Calculated properties

We ran r2SCAN meta-GGA on Al1 Be1 In1 Se3 Te1 (#1) and found that its mean atomic volume is 26.0 A^3/atom.
When Ge1 Si1 Sn1 (#156) is calculated with HSE06 hybrid DFT, the mean atomic volume is 25.7 A^3/atom.
We ran TM on Nb1 O8 P2 Pb1 (#12) and found that its mean atomic volume is 13.6 A^3/atom.
We ran PET-OMat-S (machine-learned potential) on Pd1 Ru7 Si4 (#121) and found that its mean atomic volume is 14.9 A^3/atom.
We ran PET-MAD-S 1.6 (machine-learned potential) on Ca1 O2 Sr1 (#129) (4 + 4 superlattice) and found that its mean atomic volume is 15.6 A^3/atom.
When Al1 N2 Sc1 (#26) is calculated with TM, the mean atomic volume is 12.0 A^3/atom.
When Re2CoSn3 (Cmmm) is calculated with optPBE-vdW, the mean atomic volume is 19.8 A^3/atom.
When Bi2 Ge1 S1 Tl4 (#121) is calculated with SevenNet-l3i5 (machine-learned potential), the mean atomic volume is 36.7 A^3/atom.
We ran MACE-MPA-0 (machine-learned potential) on Bi1 K2 Li4 Sb1 (#25) and found that its mean atomic volume is 28.7 A^3/atom.
When Pt3Pd3Ag3In2Ga (Cmm2) is calculated with HSE06 hybrid DFT, the mean atomic volume is 16.4 A^3/atom.
When Al1 Cl6 Lu1 (#5) is calculated with r²SCAN+D3(BJ)-ATM+SOC, the mean atomic volume is 25.5 A^3/atom.
When B20 RuSi is calculated with DFT-LDA, the mean atomic volume is 12.7 A^3/atom.
We ran GGA-PBEsol on TaAl (P213) and found that its mean atomic volume is 16.9 A^3/atom.
When S2 Sc3 (#166) is calculated with HSE12, the mean atomic volume is 19.4 A^3/atom.
When Mg5 S1 Se1 Te3 (#160) is calculated with PET-MAD-S 1.6+D3(BJ) (machine-learned potential), the mean atomic volume is 29.2 A^3/atom.
When infinite-layer LaNiO2 (-2.4% biaxial strain in the (001) plane) is calculated with HSE06 hybrid DFT (remark: doubtful), the mean atomic volume is 12.7 A^3/atom.
We ran HSEsol on Ca1 Nb2 O6 (#12) (-1% biaxial strain in the (001) plane) and found that its mean atomic volume is 13.3 A^3/atom. In the lab, unstrained Ca1 Nb2 O6 (Pbcn) shows a volume of 12.41 Å³/atom (diffraction).
When Ga3Al2BAs6 (P3m1) (+0.8% biaxial strain in the (0001) plane) is calculated with CAM-B3LYP, the mean atomic volume is 21.6 A^3/atom.
We ran PET-MAD-S 1.6 (machine-learned potential) on Cd1 F6 Pb1 (#148) and found that its mean atomic volume is 15.8 A^3/atom.
We ran r²SCAN+rVV10 on ZrPt2S2Te4 (P3m1) (+2.25% biaxial strain in the (0001) plane) and found that its mean atomic volume is 24.6 A^3/atom.
We ran r2SCAN meta-GGA on fcc Ir (Fm-3m) (-0.8% uniaxial strain along [110]) and found that its mean atomic volume is 14.1 A^3/atom. Experiment gives unstrained Ir (Fm-3m) a volume of 14.15 Å³/atom (diffraction).
We ran HSE06 hybrid DFT on Cu1 In1 Pd2 (#123) and found that its mean atomic volume is 15.4 A^3/atom.
We ran PET-OMAD-S (machine-learned potential) on GeSi3 (Pmn21) and found that its mean atomic volume is 20.6 A^3/atom.
When Lu1 N4 Zr3 (#221) is calculated with GGA-PBEsol, the mean atomic volume is 12.0 A^3/atom.
We ran HSE06 hybrid DFT on Ag1 Ga1 Zr1 (#194) and found that its mean atomic volume is 18.4 A^3/atom.
When Al3 In1 Y6 Zn2 (#107) is calculated with GGA-PBEsol, the mean atomic volume is 22.9 A^3/atom.
When Al2 Ga5 P3 Sb4 (#160) (at 6 GPa) is calculated with r2SCAN meta-GGA, the mean atomic volume is 23.2 A^3/atom.
We ran PET-OMAD-S (machine-learned potential) on Hf1 O8 Si3 (#71) and found that its mean atomic volume is 9.0 A^3/atom.
We ran DFT-LDA on Ge1 Sc3 Se2 (#71) (-3% uniaxial strain along [100]) and found that its mean atomic volume is 19.0 A^3/atom.
When Ca2 Nb1 O7 Ta1 (#8) is calculated with r2SCAN meta-GGA, the mean atomic volume is 16.0 A^3/atom.
When Hf3Sn (Pm-3m) is calculated with PBEsol+SOC, the mean atomic volume is 20.9 A^3/atom.
When Pb1 Se1 Te1 Zn1 (#156) is calculated with BLYP, the mean atomic volume is 35.6 A^3/atom.